Calculated properties

crystal	space group	case	method	remark	result	lab value
GaCo₃Nd₃	Cmcm	-	DFT-PBE	-	a-axis lattice constant 4.237 angstrom; lattice parameter b 10.26 angstrom; cell parameter along the c axis 13.17 angstrom	-
Zn₄Mg₃O₇	R3m	R3m-ordered, unlike-pair fraction 14%	rigid-ion Morse (force field)	-	cell volume per atom 12 Å³ per atom	-
InAs	-	+2.25% (110) biaxial strain	SevenNet-l3i5 (machine-learned potential)	without LO-TO splitting	top zone-centre optical mode 196 1/cm	unstrained InAs (F-43m): highest zone-centre phonon = 217 cm⁻¹ (at room temperature, by Raman scattering)
HfNbCN	P3m1	-	DFT-PBEsol	-	D_calc 10.71 g/cm^3; mean distance to the closest neighbouring atom 2.254 angstrom; a-axis lattice constant 3.051 angstrom; cell parameter along the c axis 5.720 angstrom; mean distance between the niobium site and the 6 closest atoms 2.246 angstrom	-
CuNb	R3̄m	-	DFT-PBE	-	D_calc 8.350 g/cm^3; mean distance to the closest neighbouring atom 2.763 angstrom; a-axis lattice constant 2.763 angstrom; cell parameter along the c axis 14.12 angstrom; mean distance between the copper site and the 6 closest atoms 2.763 angstrom	-
SnTaS₄	-	atomically thin sheet	DFT-PBE	-	E_vac − EF 5.6 eV	-
willemite-II Si₃N₄	-	-	DFT (LDA)	-	lowest optical phonon frequency at Γ (imaginary shown as negative) 277.0 1/cm	-
InScY₂N₄	I4̄m2	-	DFT-PBE	-	effective mass of electrons 0.32 m₀	-
FeMn2Ni	P4/mmm	-	PET-OMat-S (machine-learned potential)	not the ground state	cell volume per atom 11 Å³ per atom	-
AlIn₃Au₂	Cmmm	-	PET-OMat-S (machine-learned potential)	-	lowest optical phonon frequency at Γ (imaginary shown as negative) 30.51 1/cm	-
GaInSe₂	R3m	-	r2SCAN+D3(BJ)	-	shear modulus (VRH average) 19.86 GPa; Hill-averaged Young's modulus 49.39 GPa; single-crystal elastic constant C11 83.48 GPa; single-crystal elastic constant C12 24.99 GPa; single-crystal elastic constant C13 11.97 GPa	-
Pb5STe4	I4/mmm	-	DFT-PBE	-	E_form -0.4 eV per atom	-